Compound & Symmetry & System & Method & Remark & Energy of formation [eV per atom] & expt. \\
\hline
Hf4TiSi5 & Immm & - & PBEsol & - & -0.56 & - \\
Pb2SeTe & R-3m & - & SevenNet-l3i5 (machine-learned potential) & - & -0.49 & - \\
SrBi2SnO6 & R32 & - & LAK & doubtful: it includes the strain energy of another functional's geometry & -1.65 & - \\
VNb2CN2 & P-6m2 & - & SCAN & doubtful: it includes the strain energy of another functional's geometry & -0.93 & - \\
GaAlB2N4 & P3m1 & - & LDA & - & -1.07 & - \\
NbMoN2Cl2 & P-6m2 & - & PBE+D3(BJ) & - & -0.16 & - \\
TiO2 & P3221 & - & SevenNet-0 (machine-learned potential) & - & -3.05 & TiO2 (P42/mnm): formation enthalpy -943.9 kJ/mol (298 K, CODATA review of thermochemical data) \\
HfVAlC & P-6m2 & ordered, space group P3m1, 0% unlike pairs & r2SCAN & doubtful: it includes the strain energy of another functional's geometry & -0.62 & - \\
GeGa2Te4 & R3m & - & PET-OMat-S (machine-learned potential) & doubtful: it includes the strain energy of another functional's geometry & -0.14 & - \\
MgCd2SnO4 & Amm2 & - & LAK & doubtful: it includes the strain energy of another functional's geometry & -1.62 & - \\
K2TaNbO6 & Fm-3m & - & PBEsol & - & -2.67 & - \\
TiTaW2Mo4 & R-3m & - & PET-OMat-S (machine-learned potential) & - & -0.13 & - \\
AuAgSn3 & C2 & - & LDA & doubtful: it includes the strain energy of another functional's geometry & -0.03 & - \\
NbGe2Sb & R3m & - & MACE-MPA-0 (machine-learned potential) & - & 0.07 & - \\
cubic perovskite BaRuO3 & - & - & PBEsol & - & -1.85 & - \\
BiSbTe3 & R3m & - & r2SCAN+D3(BJ) & - & -0.20 & - \\
InTe & F-43m & - & PET-MAD-S 1.6 (machine-learned potential) & - & -0.18 & InTe (I4/mcm): formation enthalpy -71.2 kJ/mol (298.15 K, direct synthesis in a calorimetric bomb) \\
In2GaAlP4 & Cm & - & PET-MAD-S 1.6 (machine-learned potential) & - & -0.48 & - \\
BaPbO2 & Pma2 & - & MACE-MPA-0 (machine-learned potential) & - & -1.95 & - \\
Hg2SnSe2Te & I4/mmm & - & MACE-MPA-0 (machine-learned potential) & - & -0.14 & - \\
Co6TaGeSi & P-6 & - & PBEsol & - & -0.14 & - \\
W2TaN3 & Immm & - & PBE & doubtful: it includes the strain energy of another functional's geometry & -0.28 & - \\
Sn2Si3C2Ge3 & R3m & - & PBE & - & 0.41 & - \\
Er3FeCrS7 & P63 & - & PBE & - & -1.66 & - \\